First-principles data

Task: estimate the GGA-PBEsol result for In4BAs3Sb2 [R3m].
Answer: Debye temperature derived from elastic moduli 195.4 K

Task: estimate the r²SCAN result for Ru$_3$Mo$_3$Al$_2$ [R32, No. 155].
Answer: resistivity ρ at 300 K 47.8 μΩ·cm

Q: What does GGA-PBEsol give for CdZn$_3$S$_2$Se$_2$ [Pm, No. 6]?
A: The directional harmonic mean hole mass ⟨1/m$_h$*⟩⁻¹ is 0.310 m₀, the Hill shear modulus is 25.79 GPa, the Young's modulus (Voigt–Reuss–Hill average) is 68.53 GPa, the Poisson's ratio (Voigt–Reuss–Hill average) is 0.329 and the speed of sound (longitudinal, polycrystalline) is 4.500 km/s.

Task: estimate the GGA-PBEsol result for AuSn2Sb [R-3m].
Answer: ρ$_{0λ}$ within the basal plane 10.81 10⁻¹⁶ Ω m², product of resistivity and electron mean free path along the c direction 9.820 10⁻¹⁶ Ω m², Poisson's ratio (Voigt–Reuss–Hill average) 0.358, speed of sound (longitudinal, polycrystalline) 3.301 km/s, speed of sound (shear waves, polycrystal) 1.553 km/s and Debye temperature derived from elastic moduli 177.7 K

Task: estimate the SOGGA11 result for Na$_3$ClF$_2$ [P$\bar{3}$m1, No. 164] (remark: without LO-TO splitting).
Answer: highest-frequency Γ mode without LO–TO splitting 294 1/cm

Task: estimate the vdW-DF-cx result for LaGaAl [C2/m, No. 12] (remark: doubtful: it includes the strain energy of another functional's geometry).
Answer: formation enthalpy -0.59 eV per atom

Task: estimate the MACE-MPA-0 (machine-learned potential) result for Pb$_2$TiSiO$_6$ [P4/mmm, No. 123].
Answer: Hill shear modulus 95.03 GPa, Young's modulus (Voigt–Reuss–Hill average) 242.2 GPa, Poisson's ratio (Voigt–Reuss–Hill average) 0.275, speed of sound (longitudinal, polycrystalline) 6.054 km/s, speed of sound (shear waves, polycrystal) 3.375 km/s and Debye temperature derived from elastic moduli 493.2 K

Task: estimate the PET-OMat-S (machine-learned potential) result for Ag$_4$InBi$_3$Sb$_4$ [Pm, No. 6] (constrained to the Ag$_4$InSn$_3$Sb$_4$ lattice) (remark: without LO-TO splitting).
Answer: highest-frequency Γ mode without LO–TO splitting 149 1/cm

Q: What does r²SCAN give for CsRbCaH$_4$ [I4mm, No. 107]?
A: The directional harmonic mean hole mass ⟨1/m$_h$*⟩⁻¹ is 1.248 m₀, the Hill shear modulus is 11.48 GPa, the Young's modulus (Voigt–Reuss–Hill average) is 28.21 GPa, the elastic tensor component C$_{11}$ is 39.01 GPa and the elastic tensor component C$_{12}$ is 8.51 GPa.

Task: estimate the HSE result for BaIrRhO$_6$ [P312, No. 149] (uniaxial [0001] strain of +1%).
Answer: lowest Γ-point phonon frequency excluding acoustic modes (imaginary reported as negative) 77.02 1/cm

Task: estimate the revTPSS result for Cu$_3$Ni [I4/mmm, No. 139].
Answer: theoretical bandgap energy 0.00 eV
In the lab, Cu0.75Ni0.25 (alloy, Fm-3m) shows a band gap of 0 eV (metallic, no gap).

Task: estimate the r²SCAN result for ZrNbWN$_3$ [P$\bar{3}$m1, No. 164].
Answer: resistivity ρ at 300 K 74.8 μΩ·cm

Q: What does GGA-PBEsol give for Be$_2$PbZnTe$_4$ [P3m1, No. 156]?
A: The theoretical minimum vertical band gap is 1.096 eV.

Q: What does DD-RSH-CAM give for AlB$_5$N$_6$ [P3m1, No. 156] (under biaxial strain of +2.25% in the (0001) plane)?
A: The theoretical bandgap energy is 6.06 eV.

Task: estimate the r²SCAN result for HgF$_2$ [Fm$\bar{3}$m, No. 225].
Answer: incompressibility 107 GPa
In experiments on HgF2 (Fm-3m), the bulk modulus is 94.4 GPa (powder, high-pressure X-ray diffraction).

Task: estimate the SCAN+rVV10 result for AlBNP [Pmc2$_1$, No. 26] (+3% (100) biaxial strain, out-of-plane dimension fixed).
Answer: E$_{strained}$ − E$_{unstrained}$ 24.49 meV atom⁻¹ and mean in-plane stress σ$_∥$ (positive = tensile) 11.31 GPa

Task: estimate the evGW0@r²SCAN result for Sb$_4$Se$_4$TeS [P2/m, No. 10].
Answer: theoretical bandgap energy 0.28 eV

Task: estimate the GGA-PBEsol result for Na$_4$BaBi$_2$ [R$\bar{3}$m, No. 166].
Answer: volume per atom 32.3 Å3/atom

Task: estimate the PET-MAD-S 1.6 (machine-learned potential) result for LaZrSbO$_6$ [P312, No. 149].
Answer: volume per atom 14.5 Å3/atom

Task: estimate the r²SCAN result for CoAl$_4$ [I4/mmm, No. 139] (applied [110]–[001] shear of +3.38%).
Answer: near-Fermi-level density of states (DOS, window half-width ≈ 0.2 eV) 0.387 states/eV per atom, direction-averaged ω$_p$ 6.434 eV, directionally averaged resistivity–mean free path product 9.928 10⁻¹⁶ Ω m², E$_{strained}$ − E$_{unstrained}$ 3.155 meV atom⁻¹ and shear stress σ$_s$ 2.092 GPa

Q: What does PET-MAD-S 1.6 (machine-learned potential) give for NbRu$_2$Pt [P4/mmm, No. 123]?
A: The formation enthalpy is -0.45 eV per atom.

Q: What does GFN1-xTB (tight binding) give for Pb$_3$HgSe$_3$Te [R3m, No. 160] (remark: without LO-TO splitting)?
A: The highest-frequency Γ mode without LO–TO splitting is 195 1/cm.

Q: What does HSE give for MgPbSeS [P1]?
A: The formation enthalpy is -0.98 eV per atom.

Q: What does GGA-PBEsol give for InCu$_2$Sb [Pmmm, No. 47]?
A: The formation enthalpy is 0.20 eV per atom.

Task: estimate the GGA-PBEsol result for PbSnTe$_2$ [R3m, No. 160] (uniaxial [1$\bar{1}$00] strain of -2.4%).
Answer: lowest Γ-point phonon frequency excluding acoustic modes (imaginary reported as negative) 53.53 1/cm

Q: What does LDA give for RbNaTl$_2$Si$_2$ [P4mm, No. 99] (remark: doubtful: it includes the strain energy of another functional's geometry)?
A: The formation enthalpy is 0.16 eV per atom.

Task: estimate the r²SCAN+SOC result for HfMoSn$_2$S$_8$ [C2/m, No. 12].
Answer: formation enthalpy -0.79 eV per atom

Q: What does GGA-PBEsol give for Hg$_2$SiGePAs$_3$ [P1, No. 1]?
A: The formation enthalpy is 0.00 eV per atom.

Task: estimate the GGA-PBEsol result for Ir$_4$CuPd$_5$ [P2/m, No. 10].
Answer: theoretical bandgap energy 0.00 eV

Q: What does MS-PBEl give for LaCo [R-3m] (remark: doubtful: the average over energy may be far from the value at the Fermi level itself, and can even change the other way)?
A: The near-Fermi-level density of states (DOS, window half-width ≈ 0.2 eV) is 1.325 states/eV per atom.

Task: estimate the GGA-PBEsol result for 2H-YCuO$_2$ [P6$_3$/mmc, No. 194] (under biaxial strain of -0.8% in the (10$\bar{1}$0) plane).
Answer: E$_{strained}$ − E$_{unstrained}$ 1.723 meV atom⁻¹ and mean in-plane stress σ$_∥$ (positive = tensile) -2.144 GPa

Q: What does SevenNet-0 (machine-learned potential) give for CuAl$_2$Se$_3$Br [Cm, No. 8]?
A: The incompressibility is 34 GPa.